Computed values

Within DFT-HSE06, Ni3AuInBi [P-6m2, no. 187] is found to have a calculated energy gap of 0.00 eV.
In experiments on MoS2 (R3m), the volume is 17.61 Å³/atom (diffraction). Within r2SCAN+rVV10, MoS2 [P63mc] is found to have a volume of 17.8 A^3/atom.